Simulation summary

r²SCAN run on orthorhombic CuNiSbS3 [P212121] finished: atomic volume = 19 Å³ per atom
OFR2 run on tetragonal Mn5Fe2Ni3 [P4/mmm] finished: total magnetic moment per atom = 2.0 Bohr magnetons per atom
M06-SX run on triclinic C2H2BClF3N [P-1], at 1 GPa (remark: doubtful) finished: hole effective mass (harmonic mean over directions) = 3.656 mₑ
GGA-PBEsol run on tetragonal CaNiSnGe2 [I4mm] finished: atomic volume = 20 Å³ per atom
GGA-PBEsol run on ScNiCr2O6 [R3], -3.6% uniaxial strain along [11-20] finished: total magnetic moment per atom = 0.3 Bohr magnetons per atom
MACE-MPA-0 (machine-learned potential) run on Fe4Co3Mn [I4/mmm] (remark: without LO-TO splitting) finished: top zone-centre optical mode = 264 1/cm
HSE run on orthorhombic ordered Ga0.8Al0.2P0.4As0.6 [Imm2] finished: computed Eg = 2.0 eV
GGA-PBEsol run on tetragonal Sc2Rh4CdAl [P4/mmm] (remark: without LO-TO splitting) finished: top zone-centre optical mode = 323 1/cm
SOGGA run on orthorhombic TaNi2B4 [Immm], at 1.5 GPa finished: atomic volume = 8 Å³ per atom
Tersoff (force field) run on rhombohedral ordered Si0.375Ge0.625 [R3m], under biaxial strain of -1.5% in the (0001) plane finished: atomic volume = 21 Å³ per atom
r2SCAN+rVV10 run on orthorhombic LaTiNO2 [I212121] (remark: doubtful) finished: hole effective mass (harmonic mean over directions) = 0.922 mₑ
PET-OMat-S (machine-learned potential) run on cubic WNi3 [Pm-3n] finished: formation enthalpy = 0.0 eV/atom
PET-OMat-S (machine-learned potential) run on SrCoPdO6 [P-31m], -1% uniaxial strain along [0001] finished: atomic volume = 13 Å³ per atom
HSE run on tetragonal Ti3Au2In [P4/mmm] finished: near-Fermi-level density of states (DOS, window half-width ≈ 0.2 eV) = 0.510 states/eV per atom, degree of spin polarisation around EF = 6.78 %
PET-OMAD-S (machine-learned potential) run on trigonal KCdBiBr6 [P312] (remark: without LO-TO splitting) finished: top zone-centre optical mode = 157 1/cm
r²SCAN run on orthorhombic Y5ScIn2O2 [Amm2] finished: computed Eg = 0.0 eV
LDA run on In2GaPBi2 [I-4m2] finished: B0 = 50 GPa
MS2 run on orthorhombic Nb5Ir [Cmmm], at 8 GPa finished: near-Fermi-level density of states (DOS, window half-width ≈ 0.2 eV) = 0.565 states/eV per atom
PBEsol+DMFT run on orthorhombic nickel(II) niobate [Cmmm] (remark: not the ground state) finished: computed Eg = 2.4 eV [observed: NiNb2O6 (columbite-type orthorhombic, Pbcn): band gap 2.2 eV]
PET-MAD-S 1.6 (machine-learned potential) run on Ag2PdO2 [Immm], -2% biaxial strain in the (010) plane finished: energy difference ΔE with respect to the unstrained lattice = 5.116 meV/atom, average in-plane stress (tensile positive) = -3.202 GPa
r2SCAN+rVV10 run on Ta4MoS10 [R3m] finished: near-Fermi-level density of states (DOS, window half-width ≈ 0.4 eV) = 0.497 states/eV per atom
GGA-PBEsol run on chalcopyrite silver gallium ditelluride, under biaxial strain of +0.5% in the (001) plane finished: atomic volume = 30 Å³ per atom [observed: unstrained AgGaTe2 (I-42d): volume 29.51 Å³/atom (diffraction)]
r²SCAN run on V6SnSi [Pm-3] finished: formation enthalpy = -0.3 eV/atom
r2SCAN+D3(BJ) run on HfPt2S2Se4 [Cm] finished: effective mass of electrons = 0.43 mₑ